First-principles data

When cesium cerium bromide (Cs2CeBr6) [Fm-3m, #225] is calculated with r2SCAN, the volume is 39.0 A^3/atom.
We ran r2SCAN+rVV10 on copper oxide (Cu3O4) [P21/c, #14] and found that its theoretical density is 6.09 g/cm^3, its E_compound − E_competing phases is -24 meV/atom, its E_coh is 4.11 eV per atom and its density of states at the Fermi level is 0.34 per eV per atom.
We ran r2SCAN on calcium beryllium zirconium nitride (Ca2Be2ZrN4) [P21/c, #14] and found that its volume is 11.6 A^3/atom.
When LuOI [R-3m] is calculated with HSE06, the volume is 24.2 A^3/atom. When LuOI (P4/nmm) is measured, the volume is 22.80 Å³/atom (293 K, diffraction).
We ran r2SCAN on yttrium nickel gallium germanide (YNiGa3Ge) [I4mm, #107] and found that its magnetic moment per atom is 0.00 μ_B/atom.
We ran r2SCAN+rVV10 on thallium mercury fluoride (TlHgF2) [P-1, #2] and found that its magnetic moment per atom is 0.00 μ_B/atom.
We ran r2SCAN+U on spinel In2ZnO4 [Fd-3m, #227] and found that its magnetic moment per atom is 0.00 μ_B/atom.
We ran the free ion's multiplets on NbEuLi2O2N2 [Fmm2, #42] and found that its 300 K effective moment of the f-block ion in the free-ion limit is 3.1 Bohr magnetons.
When iron beryllium phosphide (FeBe2P2) [P-3m1, #164] is calculated with PBE, the theoretical density is 4.01 g/cm^3, the E_compound − E_competing phases is 269 meV/atom, the E_coh is 4.00 eV per atom and the density of states at the Fermi level is 0.16 per eV per atom.
When FeNiSn [F-43m] is calculated with r2SCAN, the volume is 16.5 A^3/atom.
We ran r2SCAN+D4 on silver gallium chloride (Ag2Ga3Cl13) [Cm, #8] and found that its site magnetic moment (max.) is 0.38 Bohr magnetons, its spontaneous magnetization is 0.00 T and its energy by which FM order is favored over the best competing order is -1 meV per magnetic atom.
We ran HSE06 on Au5S2Br [Cmme, #67] and found that its computed bandgap energy is 2.44 eV.
When RuBe3 intermetallic [P63/mmc, #194] is calculated with PBE, the volume is 9.3 A^3/atom.
We ran r2SCAN on Sr3SCl4 [P3m1] and found that its volume is 31.0 A^3/atom.
When titanium vanadium cadmium boride (TiV2Cd5B4) [P-6m2, #187] is calculated with r2SCAN, the magnetic moment per atom is 0.11 μ_B/atom.
When CsLiSO4 [P63] (gap: HSE06, wavelength: 589, thickness: 500) is calculated with r2SCAN with independent particles and HSE06's gap, the high-frequency dielectric constant ε∞ in the independent-particle approximation is 2.40.